InGa3O6 [R3]
functional: PBE
volume per atom: 10.8 Å³/atom

Cs4MgAs2Cl12 [R-3m]
functional: MACE-MPA-0 (machine-learned potential)
volume per atom: 31.9 Å³/atom

RuCoNi2Si8 [Cm], +3% axial strain in the [100] direction
functional: SevenNet-0 (machine-learned potential)
volume per atom: 13.7 Å³/atom

In2Sb2S3Se3 [R3m], at 1 GPa
functional: PBE+D3(BJ)
volume per atom: 23.7 Å³/atom

HfZr2Ni3Al3 [Amm2], +1.5% (001) biaxial strain
functional: MACE-MPA-0 (machine-learned potential)
volume per atom: 16.2 Å³/atom

In4PAs3 [R3m], -2.4% axial strain in the [11-20] direction
functional: MACE-MPA-0 (machine-learned potential)
volume per atom: 28.6 Å³/atom

GdAu3In3 [Pmmn]
functional: PBE+U
volume per atom: 23.3 Å³/atom

antifluorite Mg2Sn
functional: WC
volume per atom: 25.8 Å³/atom
experiment: volume 25.80 Å³/atom (diffraction)

Ga3AsSb2 [Cc], Cc atomic arrangement
functional: PBEsol
volume per atom: 26.6 Å³/atom

HfZrSSe3 [P3m1], -1.5% biaxial strain in the (0001) plane
functional: PBE+D3(BJ)
volume per atom: 23.1 Å³/atom

MgSb2O6 [P42/mnm], -1.5% biaxial strain in the (001) plane
functional: PET-OMat-S+D3(BJ) (machine-learned potential)
volume per atom: 11.2 Å³/atom
experiment: unstrained MgSb2O6 (P42/mnm): volume 10.97 Å³/atom (diffraction)

Sr2ZrSnO6 [P4/m]
functional: PBE
volume per atom: 14.0 Å³/atom

HfZr2WF12 [R-3m]
functional: LDA
volume per atom: 16.4 Å³/atom

AgTe [Pnma], -1.2% biaxial strain in the (001) plane
functional: PET-OMAD-S+D3(BJ) (machine-learned potential)
remark: doubtful: it relaxed to a cell whose proportions differ from the given one's by over 8%
volume per atom: 22.9 Å³/atom
experiment: unstrained AgTe (Pnma): volume 25.74 Å³/atom (diffraction)

Bi2FeAlO6 [R3], -1% (0001) biaxial strain
functional: PBEsol
remark: not the ground state
volume per atom: 11.7 Å³/atom

Fe3V2Sn3 [Ibam]
functional: PBE
volume per atom: 16.2 Å³/atom

CuS [P42/mmc], +1.6% uniaxial strain along [100]
functional: optB88-vdW
volume per atom: 18.8 Å³/atom
experiment: unstrained CuS (P63/mmc): volume 17.04 Å³/atom (diffraction)

MnP-type FeAs [Pnma]
functional: PBE
volume per atom: 13.5 Å³/atom
experiment: volume 13.81 Å³/atom (diffraction)

PtCo3GeSi3 [Pm]
functional: PBE
volume per atom: 13.1 Å³/atom

NaPF4 [R-3m]
functional: PBE
volume per atom: 12.3 Å³/atom

Sr3GeSe [P3m1]
functional: PBEsol
volume per atom: 33.7 Å³/atom

Fe2PtNi [Pmmm], +4.5% (010) biaxial strain
functional: PET-OMat-S (machine-learned potential)
volume per atom: 13.1 Å³/atom

C-type Lu2Si2O7, +3% (001) biaxial strain
functional: PBE
volume per atom: 13.0 Å³/atom
experiment: unstrained Lu2Si2O7 (C2/m): volume 12.51 Å³/atom (293 K, diffraction)

NbTi3O8 [Pmm2], +1.2% (010) biaxial strain
functional: MACE-MPA-0 (machine-learned potential)
volume per atom: 18.3 Å³/atom

Pd2GeSi [P21/m]
functional: SevenNet-0 (machine-learned potential)
volume per atom: 15.8 Å³/atom

CdGeCS [Pmm2]
functional: PBEsol
volume per atom: 17.6 Å³/atom

Ba [Im-3m]
functional: PBE
remark: doubtful
volume per atom: 63.4 Å³/atom
experiment: volume 63.44 Å³/atom (300 K, diffraction)

Cs2Se [P63/mmc], at 2 GPa
functional: rVV10
volume per atom: 37.4 Å³/atom

ScAlN2 [C2/m], -1.6% (010) biaxial strain
functional: LDA
volume per atom: 9.4 Å³/atom

Na2HCl [R-3m], +1% (10-10) biaxial strain
functional: PBE
volume per atom: 19.3 Å³/atom

LiPt2Sn [P63/mmc]
functional: PBE
volume per atom: 18.1 Å³/atom

rock-salt VC [Fm-3m]
functional: PBE
volume per atom: 9.0 Å³/atom
experiment: volume 9.14 Å³/atom (diffraction)